Formula, Space group, System, Theory, Remark, Result, observed
pristine NiSi(010) in the Pnma setting with b as the smallest lattice parameter, -, "Cl atom (bonded to Si of the surface) of reacted MoCl5 (split into Cl4Mo (on Ni and Si) and Cl (on Si)), adsorbate coverage of 0.89 per nm²", r²SCAN ΔSCF on r²SCAN+rVV10 geometries, "not checked against measurements; the thin slab distorts; the surface is metastable, as it has a lower form; other products may be lower", "core-level Cl 2p3/2 binding-energy shift (relative to Cl bonded to H in gaseous HCl, after adding the adsorbate-free surface's work function) -4.21 eV; initial-state part of the Cl 2p3/2 shift (relative to Cl bonded to H in gaseous HCl, after adding the adsorbate-free surface's work function) -0.45 eV; final-state (screening) part of the Cl 2p3/2 shift (relative to Cl bonded to H in gaseous HCl, after adding the adsorbate-free surface's work function) -3.76 eV", -
gas-phase reaction Sn(NEt2)4 → Sn(NHEt)(NEt2)3 + C2H4, -, -, r²SCAN-D4//PBE0-D3(BJ), not checked against measurements, reaction enthalpy at 298 K 76.1 kJ/mol, -
gaseous silanol (SiH3(OH)), -, "Si atom (bonded to 3 H and O), single molecule in vacuum", RPBE ΔSCF on r²SCAN+rVV10 geometries, -, "core-level Si 2p3/2 binding energy (from the vacuum level, calibrated to one measured line) 107.59 eV; core-level Si 2p3/2 binding-energy shift (relative to Si bonded to 4 H in gaseous SiH4) 0.48 eV", -
InGaZnO4, P2/m, "Os on Ga's site, Ga and Zn ordered in rows, charge +3, spin 1, about Cs symmetry, nucleus: O with 1 Ga at 1.93 Å, 1 Os at 2.06 Å and 2 Zn at 2.10 Å, 2.06 Å from the atom with the most spin", HSE06, "the sign means little, as η is near 1", quadrupole coupling eQVzz/h of ¹⁷O 2.59 MHz; field-gradient asymmetry η 1, -
"WN/o-Hf₀.₅Zr₀.₅O₂/WN stack in short circuit ((111)-oriented Pca2_1 film, W-terminated (0001) electrodes)", -, "6-cation-plane slab with ordered cations, WN in the NiAs structure epitaxially strained to the slab, atomically abrupt contacts, no domain walls, zero of polarization at cubic fluorite", LDA on r²SCAN+rVV10 geometries, not checked against measurements, out-of-plane electric field in the film (negative if it opposes the polarization) 3.8 MV/cm, -
AlN, -, Co on the Al site (Co(Al)), DD-RSH-CAM, less sure for a partly filled d or f shell; this method missed its lab check, transition level above valence band (+1/0) 0.60 eV; transition level below conduction band (+1/0) 5.80 eV; transition level above valence band (0/-1) 2.51 eV; transition level below conduction band (0/-1) 3.89 eV, -
gas-phase ion-pair formation e⁻ + SH(OMe) → S(OMe)⁺ + H⁻ + e⁻, -, -, B2GP-PLYP-D3(BJ)//ωB97X-D3(BJ), not checked against measurements, thermochemical threshold energy at 0 K 11.43 eV, -
solid Ir2(C14H18)(CO)4 (C14H18 has SMILES CC1=C(C)C2=C(C)C(C)=C(C)C2=C1C), -, "molecular solid, space group: P21/c, formula units per primitive cell: 4", r²SCAN+rVV10//rev-vdW-DF2, the same calculation in rev-vdW-DF2 missed its lab check on differences between like compounds, static sublimation energy (no vibrations) 140.6 kJ/mol; sublimation enthalpy at 298 K (estimated as the static energy minus 2RT) 135.6 kJ/mol, -
H₂O* + I* → HI* + OH* on RhAl(110) (Al/Rh termination), -, -, harmonic transition-state theory on optB88-vdW//rev-vdW-DF2, the same calculation in rev-vdW-DF2 missed its lab check on barriers, "log10 of the forward rate constant in s⁻¹ (200 °C, per site at unit coverages) 0.7; log10 of the forward rate constant in s⁻¹ (300 °C, per site at unit coverages) 2.7; log10 of the forward rate constant in s⁻¹ (400 °C, per site at unit coverages) 4.2; log10 of the backward rate constant in s⁻¹ (300 °C, per site at unit coverages) 12.0", -
aqueous SiCl(OH)₂-Cl + H2O reaction (Si-Cl cleavage), -, "associative pathway in pure water, 3 extra explicit H2O", ωB97M-V/C-PCM//B3LYP-D4, this method missed its lab check, "Gibbs energy of the reactant complex relative to the separated reactants (25 °C) 5.2 kJ/mol; Gibbs energy of the first transition state relative to the separated reactants (Si-O forms, 25 °C) 35.3 kJ/mol; Gibbs energy of the intermediate relative to the separated reactants (adduct, 25 °C) 17.3 kJ/mol; Gibbs energy of the product complex relative to the separated reactants (25 °C) -26.2 kJ/mol", -
Al, Fm-3m, "Ta-O pair (Ta on Al's site and interstitial O), 108-site supercell, 4.31 Å apart, sharing 1 host neighbour, O beside 4 Al", r2SCAN, -, change in the relaxation volume on pairing 0.6 Å³; largest displacement of a host atom 0.16 Å; Bader charge of Ta -1.03 e; shortest Ta-Al distance 2.72 Å; displacement of Ta off the lattice site 0.01 Å; Bader charge of O -1.86 e, -
Si₀.₅Ge₀.₅(100)-2×1 capped with one H per dimer atom, -, "etch step (*Ge)2(*SiH)Ge(OH) + H2O(g) → (*Ge)2Ge(OH)2 + *SiH2 (H2O breaking the Ge-Si dimer bond), 1.22 nm² surface cell", r²SCAN+rVV10, one random arrangement of the alloy, length of the new Ge-O bond in the product 1.79 Å; length of the new Si-H bond in the product 1.48 Å, -
host O atom near the interface of a-HfO₂ on a-InGa₃Zn₂O₈, -, "3.4 Å into the amorphous HfO2 from interface 1, total charge +1, reaction: O-H → H on another O, sought towards the channel's middle", HSE06 + transition-state theory with a kT/h prefactor, one path at one site in one model; an end point may not be fully relaxed; may include a change elsewhere in the stack; not checked against measurements, log10 of the zero-point-corrected forward rate per second (at 125 °C) 5.4; log10 of the zero-point-corrected forward rate per second (at 400 °C) 8.7, -
gas-phase reaction SnMe2(NMe2)2 → SnMe2(NMe2) + NMe2, -, -, ωB97M(2)//PBE0-D3(BJ), not checked against measurements, bond dissociation enthalpy at 298 K 261.6 kJ/mol, -
H_i near the interface of nitrided SiO₂ with polar-face 4H-SiC, -, "1.0 Å into the amorphous SiO2 from interface 2, the C face, (000-1), of 4H-SiC against nitrided SiO2, bonded to 1 O at charge +1, bonded to 1 O at charge -1", r2SCAN, "one site in one model; the H stays a proton, with its electrons on the stack's own atoms; the same calculation in HSE06 missed its lab check", transition level above valence band of 4H-SiC (+1/0) 0.19 eV; transition level above valence band of 4H-SiC (0/-1) 1.03 eV, -
wurtzite GaN with Sc on 50% of the cation sites, -, "(0001) film at -2% biaxial strain, one quasi-random Ga24Sc24N48 cell, single domain", PBEsol, not checked against measurements, "piezoelectric constant e33 1.75 C/m²; piezoelectric constant e31 -0.63 C/m²; piezoelectric constant e15 -0.30 C/m²; piezoelectric constant e31,f of a clamped film -1.81 C/m²", -
interstitial C at the asymmetric 70° grain boundary (10 -6 -4 1)/(8 -6 -2 -9) in hcp Ru, -, "site ranked 3 of 94 from the most stable by a learned potential, 0.99 solute atoms per nm²", r2SCAN, not checked against measurements, segregation energy from its most stable site in bulk Ru (negative if bound) -1.56 eV, -
the gas-phase dissociative ionization e⁻ + AlH(PH3) → Al(PH3) + H⁺ + 2 e⁻, -, -, B2GP-PLYP-D3(BJ)//ωB97X-D3(BJ), not checked against measurements, thermochemical threshold energy at 0 K 16.48 eV, -
"dissociative (e,2e) reaction of gas-phase SiHCl₂Br leading to neutral SiHClBr and the Cl⁺ ion", -, -, r²SCAN-D4//ωB97X-D3(BJ), not checked against measurements, thermochemical threshold energy at 0 K 17.57 eV, -
"SiCl4 adsorbed on Si(111), with one H on each top Si atom", -, "coverage 0.87 per nm², intact", r²SCAN+rVV10, -, net Bader charge on the adsorbate -0.01 e; vacuum level shift on adsorption -0.04 eV, -
Ba-alloyed SrTiO₃ perovskite with 1 Ba on the Sr sublattice per 4 formula units, -, "(111) layer, in-plane strain εxx = εyy = 0%, Pm space group", LDA, not checked against measurements; for one orientation of the dopants; its symmetry isn't settled, calculated band gap 1.90 eV, -
corundum (Al₂O₃), -, "complex of F on the O site and N on the O site (F(O)–N(O)), charge state 0", r2SCAN, "such values missed their lab check, which had only other elements", "initial-state Al 2p binding-energy shift from the perfect crystal (mean over 2 atoms 1.6 Å from the defect's centre) -0.37 eV; initial-state Al 2p binding-energy shift from the perfect crystal (one atom 2.3 Å from the defect's centre, the lower in value of 2 sorts there) -0.63 eV; initial-state Al 2p binding-energy shift from the perfect crystal (one atom 2.3 Å from the defect's centre, the higher in value of 2 sorts there) 0.41 eV; initial-state Al 2p binding-energy shift from the perfect crystal (one atom 3.0 Å from the defect's centre) 0.37 eV; initial-state Al 2p binding-energy shift from the perfect crystal (one atom 3.1 Å from the defect's centre) -0.51 eV", -
Cl at the coincidence interface between Ir(111) and bcc Ta(110), -, "one impurity atom per 0.77 nm², near-coincidence match of 6:5 surface cells, in-plane rotation 19.5°, misfit accommodated by straining the tantalum 0.8% and -1.3%", r2SCAN, "not checked against measurements; an idealized interface, with no sites tried inside the Ta", segregation energy from a substitutional site in bulk Ir (negative if bound) (most stable site) -2.09 eV, -
Co(0001) (clean surface), -, "Si atom (in Cl2Si; bonded to 2 Cl, and to 3 Co of the surface) of reacted Si2Cl6 (split into Cl3Si2 (on Co) and 3 × Cl (on Co)), adsorbate coverage of 1.19 per nm²", RPBE ΔSCF on r²SCAN+rVV10 geometries, not checked against measurements; other products may be lower, "core-level Si 2p3/2 binding-energy shift (relative to Si bonded to 3 Cl and Si in gaseous Si2Cl6, after adding the adsorbate-free surface's work function) -3.51 eV", -
isolated slab with 5 metal-atom layers built from bulk P42/nmc Hf₀.₅Zr₀.₅O₂ in the (101) orientation, -, "indexing cell: 3.6 × 3.6 × 5.2 Å, cation order: alternating Hf/Zr planes, biaxial strain: +1.5%, adsorbates: none", r²SCAN+rVV10, not checked against measurements; it may have no barrier to the lower form; only metastable; the k-mesh can miss a band edge, "electron affinity (from the bulk band edge, polarization's positive face) 2.74 eV; electron affinity (from the bulk band edge, polarization's negative face) 2.81 eV", -
gas-phase dissociative ionization e⁻ + AlCl2(StBu) → AlCl2⁺ + StBu + 2 e⁻, -, -, B2GP-PLYP-D3(BJ)//ωB97X-D3(BJ), not checked against measurements, thermochemical threshold energy at 0 K 11.64 eV, -
polar orthorhombic (Pca21) HfO2 with Er on 12.5% of the cation sites and compensating vacancies on 3.12% of the O sites, -, "stress-free, one quasi-random Hf28Er4O62 cell, uniform polarization reversal with the polar and spacer layers swapping roles", PBEsol, the same calculation in r2SCAN+rVV10 missed its lab check; real films switch at far lower fields, intrinsic coercive field from the path's steepest slope (forward) 8.8 MV/cm; intrinsic coercive field from the path's steepest slope (backward) 3.5 MV/cm, -
zinc blende BP, F4̄3m, -, PBEsol (partly with r²SCAN force constants) + Boltzmann transport (3- and 4-phonon and isotope scattering), only informally compared with measurements, lattice thermal conductivity at 200 K 974 W/(m K); lattice thermal conductivity at 300 K 496 W/(m K); lattice thermal conductivity at 400 K 328 W/(m K); lattice thermal conductivity at 600 K 195 W/(m K), "thermal conductivity = 490 W/(m K) (295 K, time-domain thermoreflectance)"
reaction CF₃CH₂CH₃(g) → CH₃CH₂CF₂(g) + F(g), -, "parent molecule: 1,1,1-trifluoropropane", ωB97M-V//ωB97X-D3(BJ), not checked against measurements, bond dissociation energy at 0 K 5.49 eV, -
amorphous 3:1:1 indium-gallium-zinc oxide, -, "O atom (bonded to 4 In; 2.92 Å from the defect) at interstitial H (charge -1; as a hydroxyl; nearest metals Zn at 2.5 Å, Ga at 2.5 Å, Zn at 2.5 Å, In at 2.6 Å and In at 2.8 Å)", LAK on r²SCAN geometries, "such values missed their lab check; a learned potential made the glass; it may ionize in a larger cell; metals trap two of the electrons, and in HSE06 such forms are almost never as stable as charge +1; includes a lasting rearrangement of the glass", quadrupole coupling C_Q of ¹⁷O 3.69 MHz, -
clean Ru(0001) vs. SiOCH modelled as methylated a-SiO₂ with 2.8 Si-CH₃/nm² and 1.4 OH/nm², -, "initial uptake of tricarbonyl(trimethylenemethane)ruthenium after the inhibitor N,N-dimethylaniline (100 Pa; a layer with a one-molecule gap in each cell wherever it stays), precursor partial pressure 10 Pa", transition-state theory on r²SCAN+rVV10 (no better than guessing on published processes), "this method missed its lab check on sticking probabilities; first steps on ideal surfaces, not a film's selectivity; one patch of a glass that a learned potential made; the limits are for a further step that takes 1 s or no time; the slab may have a lower form; this approach missed its lab check on selectivity; uptake on Ru(0001) may be too high; uptake on SiOCH may be too low", lower limit of log10 of the uptake rate on Ru(0001) over that on SiOCH (250 °C) 9.7; lower limit of log10 of the uptake rate on Ru(0001) over that on SiOCH (350 °C) 8.9; upper limit of log10 of the uptake rate on Ru(0001) over that on SiOCH (250 °C) 11.1; upper limit of log10 of the uptake rate on Ru(0001) over that on SiOCH (350 °C) 12.2, -
otherwise H-terminated 4H-SiC(0001) with bilayer steps, -, "reaction NH2* → NH* + H* (decomposition of an adsorbed fragment; the group's H moves to a surface C atom that is two bonds from its site) at two neighbouring atoms of a step's edge (C-NH2 and bare C), 2.62 nm² surface cell", transition-state theory on rev-vdW-DF2//r²SCAN+rVV10, r2SCAN+rVV10 missed its lab check on barriers; the reference surface relaxed to a lower form, log10 of the rate constant of crossing the barrier in s⁻¹ (1100 °C) 9.6; log10 of the rate constant of crossing the barrier in s⁻¹ (1350 °C) 10.2; log10 of the rate constant of crossing the barrier in s⁻¹ (1600 °C) 10.5, -